Calculated properties

Pd6Ni2AuSn3 [C2/m]
functional: MACE-MPA-0 (machine-learned potential)
remark: without LO-TO splitting
highest optical phonon frequency at Γ: 195 cm⁻¹

Ag2MnSO6 [R3]
functional: SevenNet-0+D3(BJ) (machine-learned potential)
remark: without LO-TO splitting
highest optical phonon frequency at Γ: 772 cm⁻¹

FeRh2Ga [P4/mmm]
functional: PET-OMat-S (machine-learned potential)
remark: without LO-TO splitting
highest optical phonon frequency at Γ: 245 cm⁻¹

C12H12O4 [C2/m]
functional: PET-OMat-S+D3(BJ) (machine-learned potential)
remark: doubtful: it relaxed to a cell whose proportions differ from the given one's by over 8%; without LO-TO splitting
highest optical phonon frequency at Γ: 3131 cm⁻¹

MgAuSn2 [Cmcm]
functional: PET-OMat-S (machine-learned potential)
remark: without LO-TO splitting
highest optical phonon frequency at Γ: 150 cm⁻¹

LaPdCuZn [R3m]
functional: DFT-PBEsol
remark: without LO-TO splitting
highest optical phonon frequency at Γ: 206 cm⁻¹

NbW6Mo [P4/mmm]
functional: SevenNet-l3i5 (machine-learned potential)
remark: without LO-TO splitting
highest optical phonon frequency at Γ: 197 cm⁻¹

Ag4Zn3 [I4/mmm]
functional: MACE-MPA-0 (machine-learned potential)
remark: doubtful: it relaxed to a cell whose proportions differ from the given one's by over 8%; without LO-TO splitting
highest optical phonon frequency at Γ: 151 cm⁻¹

ScAl2Ga6 [P6/mmm]
functional: MACE-MPA-0 (machine-learned potential)
remark: doubtful: it relaxed to a cell whose proportions differ from the given one's by over 8%; without LO-TO splitting
highest optical phonon frequency at Γ: 192 cm⁻¹

Sc2TiPd [P4/mmm]
functional: MACE-MPA-0 (machine-learned potential)
remark: without LO-TO splitting
highest optical phonon frequency at Γ: 194 cm⁻¹

MnCoAl [I4mm]
functional: DFT-PBEsol
remark: without LO-TO splitting
highest optical phonon frequency at Γ: 357 cm⁻¹

AgCuCoSn [Pmmm]
functional: PET-OMAD-S (machine-learned potential)
remark: without LO-TO splitting
highest optical phonon frequency at Γ: 219 cm⁻¹

FePt5Zn4 [P4/mmm]
functional: MACE-MPA-0 (machine-learned potential)
remark: without LO-TO splitting
highest optical phonon frequency at Γ: 222 cm⁻¹

YTaGe [P4/nmm]
functional: HISS
remark: without LO-TO splitting
highest optical phonon frequency at Γ: 219 cm⁻¹

C6H4S4 [P-1], at 4 gigapascals
functional: rVV10
remark: without LO-TO splitting
highest optical phonon frequency at Γ: 3187 cm⁻¹

CuAu-ordered CuInS2 [P-4m2]
functional: DFT-PBEsol
remark: without LO-TO splitting
highest optical phonon frequency at Γ: 304 cm⁻¹
expt.: CuInS2 (I-42d): highest zone-centre phonon = 328 cm⁻¹ (infrared spectroscopy)

MgAt2 [I-42d]
functional: DFT-PBEsol
remark: without LO-TO splitting
highest optical phonon frequency at Γ: 247 cm⁻¹

SrPt3B [P4mm]
functional: DFT-PBEsol
remark: without LO-TO splitting
highest optical phonon frequency at Γ: 561 cm⁻¹

CaLaFe4Si4 [P4/mmm]
functional: DFT-HSE06
remark: without LO-TO splitting
highest optical phonon frequency at Γ: 451 cm⁻¹

zinc-blende cadmium selenide [F-43m]
functional: DFT (LDA)
remark: without LO-TO splitting
highest optical phonon frequency at Γ: 177 cm⁻¹
expt.: zone-centre TO phonon = 169 cm⁻¹ (zincblende, 300 K)

Au2NiSn [P4/mmm]
functional: DFT-HSE06
remark: without LO-TO splitting
highest optical phonon frequency at Γ: 156 cm⁻¹

Cd3SiO [Imma]
functional: MACE-MPA-0 (machine-learned potential)
remark: without LO-TO splitting
highest optical phonon frequency at Γ: 292 cm⁻¹

Pt4ZnO8 [R-3m]
functional: CHGNet 0.3.0 (machine-learned potential)
remark: without LO-TO splitting
highest optical phonon frequency at Γ: 484 cm⁻¹

NiCo6Ag [P4/mmm]
functional: DFT-PBEsol
remark: without LO-TO splitting
highest optical phonon frequency at Γ: 276 cm⁻¹

BaPt2Si [P63/mmc]
functional: DFT-PBEsol
remark: without LO-TO splitting
highest optical phonon frequency at Γ: 304 cm⁻¹

rock-salt thallium chloride
functional: MS2
remark: without LO-TO splitting
highest optical phonon frequency at Γ: 74 cm⁻¹
expt.: TlCl (Pm-3m): zone-centre TO phonon = 63 cm⁻¹ (infrared reflectivity oscillator fit)

LaPd4Zn [P-6m2]
functional: SevenNet-0 (machine-learned potential)
remark: without LO-TO splitting
highest optical phonon frequency at Γ: 233 cm⁻¹

BeAg2SiTe4 [I-42m]
functional: MACE-MPA-0 (machine-learned potential)
remark: without LO-TO splitting
highest optical phonon frequency at Γ: 432 cm⁻¹

Nb3Al4 [Immm]
functional: SevenNet-0 (machine-learned potential)
remark: doubtful: it relaxed to a cell whose proportions differ from the given one's by over 8%; without LO-TO splitting
highest optical phonon frequency at Γ: 379 cm⁻¹

Li7Au2 [P-31m]
functional: SevenNet-l3i5 (machine-learned potential)
remark: without LO-TO splitting
highest optical phonon frequency at Γ: 349 cm⁻¹

GaCoF6 [R-3]
functional: DFT-PBEsol
remark: without LO-TO splitting
highest optical phonon frequency at Γ: 614 cm⁻¹

Na2IrBr6 [Fm-3m]
functional: DFT-PBEsol
remark: without LO-TO splitting
highest optical phonon frequency at Γ: 241 cm⁻¹